Simulation summary

| Crystal | Symmetry | System | Theory | Remark | Result | experiment |
|---|---|---|---|---|---|---|
| Ge3C | P3m1 | (11-20) surface, 7.1 Å film | DFT (PBE) | doubtful: it includes the strain energy of another functional's geometry | surface energy 0.26 J m⁻² | - |
| GeSiO4 | Pmn21 | (010) surface, 8.7 Å film | HSE06@PBE | - | computed lowest direct bandgap 5.086 eV | - |
| orthorhombic Cu4CaLi | Cmmm | zirconium dopant on a calcium site, biaxial ε_∥ = +0.5% in (100) ∥ {11-20}_hex of the parent lattice, 25% Zr-doped | DFT (PBE) | doubtful | length of lattice vector a 4.958 Å | - |
| cubic thorium hexaboride (ThB6) | Pm-3m | (311)-oriented surface, t_film = 6.2 Å | DFT (PBEsol) | - | surface energy 2.45 J m⁻² | - |
| monoclinic Zn5CdS4Te2 | Cm | - | DFT (PBEsol) | - | length of lattice vector a 13.34 Å; lattice constant b 3.987 Å; c-axis lattice parameter 11.27 Å; crystallographic density D_x 5.027 g/cc; ⟨d_NN⟩ 2.387 Å; angle between the a and c axes of the conventional cell 114.9 ° | - |
| monoclinic SnZnHf4 | C2/m | - | PET-OMat-S (machine-learned potential) | without LO-TO splitting | maximum zone-center phonon frequency (no LO-TO splitting) 165 1/cm | - |
| trigonal Si6SnGe5 | P31m | - | DFT (PBEsol) | - | crystallographic density D_x 4.078 g/cc; ⟨d_NN⟩ 2.411 Å; length of lattice vector a 6.845 Å; c-axis lattice parameter 6.526 Å; average nearest-neighbor distance around Sn (CN = 4) 2.565 Å; average nearest-neighbor distance around Ge (CN = 4) 2.404 Å | - |
| tetragonal HfRb2I2Cl4 | I4/mmm | - | SevenNet-0 (machine-learned potential) | - | heat of formation -1.84 eV atom⁻¹ | - |
| rhombohedral In2C3N6 | R-3c | - | PET-MAD-S 1.6 (machine-learned potential) | - | mean atomic volume 13.9 Å³/atom | - |
| rhombohedral ordered NaCl0.5Br0.5 | R-3m | - | DFT (PBEsol) | - | computed E_g 4.03 eV | - |
| orthorhombic CoFeAs2 | Pmn2_1 | (100)-oriented surface, t_film = 6.8 Å | DFT (PBEsol) | doubtful | surface energy 1.92 J m⁻² | - |
| hexagonal AlAg | P-6m2 | (11-20)-oriented surface, t_film = 10.4 Å | LDA (VWN) | doubtful: it includes the strain energy of another functional's geometry | surface energy 1.07 J m⁻² | - |
| triclinic NbSe2Br2 | P-1 | atomically thin sheet, N = 2 layers | HSE06 hybrid DFT | - | electron affinity χ 3.89 eV | - |
| triclinic SnSeS | P1 | atomically thin sheet, 1L nanosheet | HSE06@PBE | doubtful | IP 6.83 eV | - |
| cubic barium metastannate | Pm-3m | - | PBE0 | - | computed E_g 3.30 eV | band gap = 3.15 eV (powder, diffuse reflectance) |
| tetragonal Cu2Co | I4/mmm | (110)-oriented surface, t_film = 8.7 Å | DFT (PBEsol) | - | ⟨d_NN⟩ 2.416 Å; distance between the top and bottom atomic planes of the slab 6.965 Å; smallest interatomic separation 2.313 Å | - |
| cubic Co4NbTi | F-43m | neutral niobium vacancy, periodic cell with 24 atoms | DFT (PBEsol) | - | electronic DOS in a window of about ±0.4 eV centered on the Fermi energy 1.434 states/eV per atom; total magnetization of the cell 0.007 μB; maximum local spin moment 0.001 μB | - |
| Li2ScBiS4 | C2/m | (010) surface, 7.6 Å film | DFT (PBE) | - | electron affinity χ 3.22 eV | - |
| cubic Hg3Zr | Pm-3m | tin dopant on a zirconium site, 1/8 substitution | r2SCAN meta-GGA | - | electronic DOS in a window of about ±0.4 eV centered on the Fermi energy 0.616 states/eV per atom | - |
| zinc-blende SiGe | F-43m | (110) surface, 7.9 Å film, hydrogen-capped | revTPSS | - | IP 4.68 eV | - |
| monoclinic ordered Cd0.5Zn0.5S0.25Se0.75 | Pm | - | DFT (PBEsol) | - | computed largest eigenvalue gap in the neighborhood of the Fermi level 0.863 eV; computed ε(lowest unoccupied) − ε(highest occupied) 0.863 eV | - |
| rhombohedral ordered InP0.6As0.4 | R3m | - | PET-MAD-S 1.6 (machine-learned potential) | - | elastic constant C44 23.93 GPa; ν (Hill average) 0.305; calculated Vickers hardness (empirical relation) 4.127 GPa; aggregate compressional wave velocity V_P 4.388 km s⁻¹; transverse sound velocity v_t of the polycrystalline aggregate 2.322 km s⁻¹; θ_D from elastic constants 258.4 K | - |
| strontium acetylide-I | - | yttrium dopant on a strontium site, 1/8 substitution | SevenNet-0+D3(BJ) (machine-learned potential) | - | ΔE_sub -0.40 eV | - |
| Sc3PO7 | R3m | - | DFT (PBEsol) | - | hole effective mass (harmonic mean over directions) 2.916 mₑ | - |